Computed values

Task: estimate the r²SCAN+D4 result for Si2H6ClF (Cm).
Answer: total magnetic moment per atom 0.00 μB per atom

Experiment gives RbBH4 (face-centred cubic, Fm-3m) a formation enthalpy of -0.426 eV/atom (298 K).
Q: What does DFT (PBE) give for cubic RbBH4 (F-43m)?
A: The ΔEf is -0.40 eV/atom.

Task: estimate the r²SCANh result for the strontium hafnium titanium oxide Sr₂HfTiO₆ (C2/m, #12).
Answer: ΔEf -3.56 eV/atom

Experiment gives YMnGe (Pnma) a volume of 19.69 Å³/atom (diffraction).
Q: What does r2SCAN meta-GGA give for YMnGe (Pnma)?
A: The V/N is 20.0 A^3/atom.

Q: What does r2SCAN meta-GGA give for BaMg2MnS4 (I-42m)?
A: The ΔEf is -1.60 eV/atom.

Task: estimate the DFT (PBE) result for HoB₂C₂ (P4/mbm, #127).
Answer: G-modulus 126.8 GPa and Young's modulus 309 GPa

Task: estimate the HSE06 hybrid DFT result for BaLuCuTeS₂ (Cmcm, #63).
Answer: calculated energy gap 1.33 eV

Task: estimate the r2SCAN meta-GGA result for the sodium yttrium magnesium fluoride NaYMgF₆ (P3, #143).
Answer: V/N 11.2 A^3/atom

Experiment gives IrAsSe (pyrite-type derivative) a density of 10.97 g/cm³ (298 K, X-ray density).
Task: estimate the r2SCAN meta-GGA result for IrAsSe (P2₁3, #198).
Answer: ρ_calc 10.79 g/cc, energy relative to competing phases 8 meV atom⁻¹ and cohesive energy of the solid 4.78 eV/atom

Q: What does r2SCAN meta-GGA give for Zr₂Ga₃ intermetallic (Fdd2, #43)?
A: The G-modulus is 75 GPa and the Young's modulus is 186 GPa.

Task: estimate the r2SCAN meta-GGA result for the sodium titanium cadmium carbide NaTi₂Cd₂C (P6₃/mmc, #194).
Answer: ΔEf -0.41 eV/atom

Task: estimate the r²SCAN+U result for the nickel manganese fluoride NiMnF₈ (C2/m, #12) (remark: the magnetic order is undecided).
Answer: total magnetic moment per atom 0.00 μB per atom

Q: What does r2SCAN meta-GGA give for SrEuMgNbO₆ (Cm, #8)?
A: The ΔEf is -3.13 eV/atom.

In experiments on As (R-3m), the density is 5.75 g/cm³ (printed as specific gravity) and the cohesive energy is 3 eV per atom.
Task: estimate the r2SCAN meta-GGA result for As (Pmma).
Answer: ρ_calc 5.11 g/cc, energy relative to competing phases 33 meV atom⁻¹, cohesive energy of the solid 2.85 eV/atom and N(EF) 0.09 per eV per atom

Task: estimate the r²SCAN+U result for the barium nickel osmium oxide BaNiOsO₆ (P312, #149).
Answer: calculated minimum direct band gap 0.57 eV

Q: What does r2SCAN meta-GGA give for SrTi(BO3)2 (R-3)?
A: The G-modulus is 54 GPa and the Young's modulus is 141 GPa.

Task: estimate the r2SCAN meta-GGA result for ZrCo₄Cu intermetallic (F-43m, #216).
Answer: V/N 12.7 A^3/atom

Task: estimate the G₀W₀@r²SCAN, before the exciton result for ScHS2 (Cmc21).
Answer: calculated fundamental gap from G0W0 without electron–hole interaction 2.98 eV

Task: estimate the r²SCAN+rVV10 result for the tantalum technetium telluride TaTcTe₄ (Pc, #7).
Answer: ρ_calc 8.33 g/cc and cohesive energy of the solid 4.55 eV/atom

Q: What does HSEsol give for LaHTe (P6₃/mmc, #194)?
A: The total magnetic moment per atom is 0.00 μB per atom.

Q: What does r2SCAN meta-GGA give for Ca₄Ni₇In₆ intermetallic (Im-3m, #229)?
A: The V/N is 18.9 A^3/atom.

Task: estimate the r²SCAN+rVV10 result for CuMoTe₂Cl (P-3m1, #164).
Answer: ΔEf -0.39 eV/atom

Q: What does HSE06 hybrid DFT give for NbTe2Br6 (P-1)?
A: The calculated energy gap is 1.40 eV.

Task: estimate the r²SCAN+rVV10 result for half-Heusler ScAuSn (F-43m, #216).
Answer: ΔEf -0.85 eV/atom

Q: What does r²SCAN+rVV10 give for MnF₂·2H₂O (Imm2, #44)?
A: The ρ_calc is 2.87 g/cc, the energy relative to competing phases is 19 meV atom⁻¹ and the cohesive energy of the solid is 3.92 eV/atom.

Q: What does r2SCAN meta-GGA give for the potassium chromium molybdenum oxide KCrMo₂O₈ (P-3m1, #164)?
A: The max. atomic moment is 2.32 μB, the net magnetization is 0.00 T and the FM stabilisation energy against the most favourable competing order is -5 meV per magnetic atom.

Q: What does r²SCAN+D4 give for NH4PBr4 (P21)?
A: The ρ_calc is 2.90 g/cc and the energy relative to competing phases is 33 meV atom⁻¹.

Task: estimate the r2SCAN meta-GGA result for TcAl₄ intermetallic (Im-3m, #229).
Answer: total magnetic moment per atom 0.00 μB per atom

Task: estimate the r2SCAN meta-GGA result for the sodium ruthenium oxide Na₆Ru₃O₁₀ (P1, #1).
Answer: FM stabilisation energy against the most favourable competing order -41 meV per magnetic atom

Q: What does HSE06 hybrid DFT give for Rb₂SbBrCl₄ (C2, #5)?
A: The calculated minimum direct band gap is 2.18 eV.

Q: What does r2SCAN meta-GGA give for Eu₂PtSbCl (R3m, #160)?
A: The V/N is 27.3 A^3/atom.

Q: What does HSE06 hybrid DFT give for TlSn2IrS6 (C2/m)?
A: The calculated minimum direct band gap is 2.14 eV.